revPBE gives tetragonal AlAg₂Pt₂As (P4mm) ((100) in-plane biaxial strain of +1%, no out-of-plane cell relaxation) a theoretical band gap of 0.00 eV.
PET-OMat-S (machine-learned potential) predicts that trigonal ordered In₀.₇₅Ga₀.₂₅N (P3m1) (under biaxial strain of +1% in the (0001) plane) has a volume of 15.2 Å³ per atom.
PBE+D2 gives tetragonal CaNa₂NI (P4/mmm) a formation energy of -0.87 eV per atom.
SevenNet-l3i5+D3(BJ) (machine-learned potential) gives rhombohedral Al₂YLaO₆ (R32) a formation energy of -3.40 eV per atom.
rigid-ion Morse (force field) predicts that rhombohedral TiBaO₃ (uniaxial strain ε = -1.5% along [0001]) (remark: doubtful) has an energy relative to the unstrained cell of 2.860 meV/atom and a uniaxial stress, positive in tension of -4.756 GPa.
PET-OMat-S (machine-learned potential) gives CoPdNi2Si2Ge2 (Pm) (remark: without LO-TO splitting) a highest zone-center phonon frequency of 369 cm⁻¹.
DFT-PBEsol gives SrCaTi2O6 (P4/mmm) (on the lattice of SrCaHf2O6) a theoretical band gap of 1.56 eV.
DFT-PBE gives C15 Mn₂Zr (Fd3̄m) a density of 7.731 g/cm³, a mean distance to the nearest neighbour of 2.624 Å, a lattice constant a of 7.017 Å and a mean distance from the Mn site to its 6 nearest neighbours of 2.481 Å.
As measured, SiS2 (Ibam) has a formation enthalpy of -250 kJ/mol (298 K, thermochemical tables). PBEsol+D3 predicts that HP3-SiS₂ has a formation energy of -0.87 eV per atom.
DFT-PBEsol gives tetragonal NiFe₂Ru (P4/mmm) a volume of 11.5 Å³ per atom.
MACE-MPA-0 (machine-learned potential) predicts that orthorhombic NiCo₃Si₈ (Cmmm) (under biaxial strain of -4.5% in the (001) plane) has an energy relative to the unstrained cell of 63.69 meV/atom and a mean in-plane stress, positive in tension of -18.23 GPa.
DFT-PBE gives monoclinic Cd₈S₄Se₃Te (Pm) a lattice constant a of 7.480 Å, a lattice constant b of 4.322 Å, a lattice constant c of 14.35 Å, a density of 5.060 g/cm³, a mean distance to the nearest neighbour of 2.610 Å and a β of the conventional cell of 100.1 °.